Simulation summary

| formula | symmetry | case | theory | result | expt. |
|---|---|---|---|---|---|
| monoclinic LiMgSc$_{8}$Cd$_{2}$Zn$_{4}$ | P2/m, #10 | - | PET-OMat-S (machine-learned potential) | heat of formation -0.2 eV/atom | - |
| alpha-cristobalite SiO$_{2}$ | P4$_{1}$2$_{1}$2, #92 | - | rigid-ion Morse (force field) | average volume per atom 13 Å³ per atom | volume = 14.27 Å³/atom (296 K, diffraction) |
| trigonal Y$_{3}$PtLi$_{2}$ | P-3m1, #164 | - | DFT (r2SCAN) | average volume per atom 23 Å³ per atom | - |
| 21H-SiC | P3m1 | - | DFT (PBEsol) | average volume per atom 10 Å³ per atom | SiC (51-layer polytype, R3m): volume = 10.34 Å³/atom (diffraction) |
| triclinic C$_{10}$H$_{6}$Cl$_{2}$N$_{2}$S$_{2}$ | P-1, #2 | at 3 GPa | DFT (LDA) | conduction-band effective mass 0.81 m_e | - |
| Pt5Sn2 | P4/mmm | +2% uniaxial strain along [110] | PET-OMat-S (machine-learned potential) | average volume per atom 18 Å³ per atom | - |
| orthorhombic MoO$_{3}$ | Cmcm, #63 | -2% uniaxial strain parallel to [100] | r2SCAN+rVV10 | average volume per atom 12 Å³ per atom | unstrained MoO3 (Pnma): volume = 12.68 Å³/atom (diffraction) |
| tetragonal PdAu$_{6}$Ga | I4/mmm, #139 | - | HISS+SOC | average volume per atom 17 Å³ per atom | - |
| monoclinic Si$_{2}$H$_{2}$Cl$_{4}$ | P2$_{1}$/c, #14 | - | HSE06+D3 | average volume per atom 25 Å³ per atom | - |
| triclinic C$_{6}$H$_{4}$S$_{4}$ | P-1, #2 | at 1 GPa | HSE06+D3(BJ) | computed band gap E$_{g}$ 2.5 eV | - |
| orthorhombic ordered In$_{0.75}$Al$_{0.125}$Ga$_{0.125}$As | Amm2, #38 | - | MACE-MPA-0 (machine-learned potential) | lowest zone-center optical phonon frequency (negative if imaginary) 43.38 cm⁻¹ | - |
| Ta3Ru3Pd2 | Pmmm | -2.25% biaxial strain in the (100) plane | PET-OMat-S (machine-learned potential) | total energy per atom referenced to zero strain 18.40 meV per atom; avg. in-plane stress (+ = tension) -8.543 GPa | - |